1. ordered PbS0.8Se0.2 in R-3m, No. 166: PBEsol (remark: without LO-TO splitting) top optical phonon 230 cm-1
2. AuPtCa2P2 in P-6m2, No. 187, (001)-plane biaxial strain: +4.5%: PBEsol (remark: without LO-TO splitting) top optical phonon 310 cm-1
3. WSTe in P-3m1, No. 164: r2SCAN+rVV10 (remark: without LO-TO splitting) top optical phonon 364 cm-1
4. AlB3P2Sb2 in Cmm2, No. 35, pressurized to 12 GPa: HSE06 (remark: doubtful) calculated smallest direct gap 0.353 eV
5. ordered BaS0.5Te0.5 in R3m, No. 160: AM05 volume 37.0 Å³/atom
6. ordered HfTaSe0.75S0.25 in I4mm, No. 107: rVV10 (remark: without LO-TO splitting) top optical phonon 286 cm-1
7. VSSe in P63mc, No. 186: r2SCAN+D3(BJ) net moment 0.34 μB/atom
8. ReK2RbO4 in I-4, No. 82: r2SCAN (remark: without LO-TO splitting) top optical phonon 862 cm-1
9. AlGaBP3 in Imm2, No. 44: PBEsol+D3(BJ)-ATM volume 16.8 Å³/atom
10. AuCs4IBrCl in P2/m, No. 10: PBEsol (remark: doubtful) mean electron mass 0.64 m_e
11. GaZn2BaGe in I-4m2, No. 119: MS-PBEl calculated band gap 0.00 eV
12. PdCoFe2 in Cmmm, No. 65: BLYP net moment 1.86 μB/atom
13. ordered Rb0.5Cs0.5CdAs in P-3m1, No. 164: HSE06 mean electron mass 0.04 m_e
14. PtRhIr2 in Pmm2, No. 25: PBEsol density of states within about 0.2 eV of the Fermi level 1.049 states/eV per atom, mean Fermi velocity 4.522 10⁵ m/s, shear modulus (Hill average) 186.9 GPa, Young's modulus (Hill average) 473.6 GPa, Drude plasma energy (mean over directions) 7.818 eV, resistivity times mean free path, ρλ (mean over directions) 4.990 10⁻¹⁶ Ω m²
15. ordered In0.5Al0.5As0.5P0.5 in Pmmn, No. 59: HSE06 (remark: doubtful: the cells may differ in a second way, such as a distortion that only some of them made, so their differences needn't come from the stated change) density of states within about 0.2 eV of the Fermi level 0.362 states/eV per atom
16. MoBa3O6 in R-3, No. 148: PBEsol lowest optical phonon at the zone centre (negative if imaginary) 60.96 cm⁻¹
17. Al2GaPAs2 in I-4m2, No. 119, uniaxial strain ε = +2% along [001]: PET-MAD-S 1.6 (machine-learned potential) mean lattice thermal conductivity at 300 K 33.80 W/(m K), lattice thermal conductivity across the c axis at 300 K 38.10 W/(m K), mean lattice thermal conductivity at 300 K with a single isotope of each element 34.27 W/(m K)
18. PbAlFe2Mn4 in I4/mmm, No. 139: LDA (remark: doubtful: it relaxed to a cell whose proportions differ from the given one's by over 8%) energy of formation 0.31 eV/atom
19. ordered Na0.5Li0.5CoO2 in R-3m, No. 166, 1:1 superlattice: PBEsol elastic constant C33 225.2 GPa, elastic constant C44 65.60 GPa, Poisson's ratio (Hill average) 0.256, longitudinal speed of sound in a polycrystal 7.323 km/s, transverse speed of sound in a polycrystal 4.194 km/s, elastic Debye temperature 677.7 K
20. Ag2PbSe2 in P-3m1, No. 164: LDA volume 23.0 Å³/atom
21. BiCs2OF5 in I4mm, No. 107: HSE06 lattice constant a 6.607 Å, density 4.503 g/cm³, mean distance to the nearest neighbour 2.285 Å
22. Ag6TeSe6 in R-3m: WC density of states within about 0.4 eV of the Fermi level 0.451 states/eV per atom
23. wurtzite beryllia in P63mc, No. 186, pressurized to 4 GPa: PET-OMat-S+D3(BJ) (machine-learned potential) volume 6.8 Å³/atom; vs measured: BeO (P63mc) at ambient pressure: volume 6.90 Å³/atom (diffraction)
24. Al2NiCo in Pmc21, No. 26: PET-OMat-S (machine-learned potential) lowest optical phonon at the zone centre (negative if imaginary) 73.58 cm⁻¹